* SnO2 (P42/nmc): HSE06@PBE theoretical energy band gap 2.09 eV [observed: SnO2 (P42/mnm): band gap = 3.6 eV (0 K)]
* W3TaSe8 (Pmm2, no. 25), -1.5% isotropic strain within the (010) plane: GFN1-xTB (tight binding) V/N 18.1 A^3/atom
* CuCo2Ti (P3m1, no. 156): GGA-PBE (remark: doubtful: it includes the strain energy of another functional's geometry) heat of formation 0.12 eV atom⁻¹
* α-PbO2-type GeO2 (Pbcn): PBE+D3 theoretical smallest valence-to-conduction band gap at the same k-point 1.280 eV [observed: GeO2 (rutile, P42/mnm): band gap = 4.6 eV (single crystal, spectroscopic ellipsometry)]
* WO3 (Pm-3m), +0.5% biaxial strain in the (001) plane: GGA-PBE V/N 13.9 A^3/atom [observed: unstrained WO3 (P21/c): volume = 13.22 Å³/atom (diffraction)]
* Co4WTi (F-43m, no. 216): GGA-PBE lattice constant a 6.619 angstrom, mass density 10.71 g/cm^3, average nearest-neighbor distance 2.471 angstrom, shortest Ti–X distance (X in the first shell) 2.743 angstrom, largest Ti–ligand distance in the first coordination shell 2.866 angstrom
* Ta2SrBa3O9 (P-3m1, no. 164): HSE06@PBE theoretical energy band gap 5.22 eV
* MoVN2 (P-3m1, no. 164), -2.4% isotropic strain within the (0001) plane: MACE-MPA-0 (machine-learned potential) V/N 9.2 A^3/atom
* NiTiGeSi (Pmn2_1, no. 31), shear strain of +6.75% between the [001] and [100] directions: GGA-PBE average nearest-neighbor distance 2.423 angstrom, shortest Si–X distance (X in the first shell) 2.345 angstrom, largest Si–ligand distance in the first coordination shell 2.724 angstrom
* NbAlPb2O6 (P4/mmm, no. 123): GW (G0W0@PBE) theoretical energy band gap 2.22 eV
* Fe2Ni (Fd-3m): LDA (remark: doubtful: it includes the strain energy of another functional's geometry) ΔE relative to I4/mmm 184.3 meV per atom
* diyttrium triselenide (Y2Se3), nanosheet: GGA-PBE mean in-plane stiffness (2D Young's modulus) 68.29 N/m
* rocksalt germanium carbide, +3% isotropic strain within the (001) plane: LAK N(E) within ~0.2 eV of EF 0.408 states/eV per atom, Fermi velocity averaged over the Fermi surface 6.759 10⁵ m/s, strain energy per atom 15.38 meV per atom, average in-plane stress (tensile positive) 8.260 GPa
* CuKH2O2 (C2, no. 5), under 2.5 GPa pressure: PBE+D3(BJ) theoretical energy band gap 2.51 eV
* TiSe2O6 (P2_1/c, no. 14): PBE0+D3(BJ)-ATM theoretical energy band gap 4.70 eV
* Nb3TaO8 (C222): revPBE (remark: doubtful) N(E) within ~0.4 eV of EF 0.211 states/eV per atom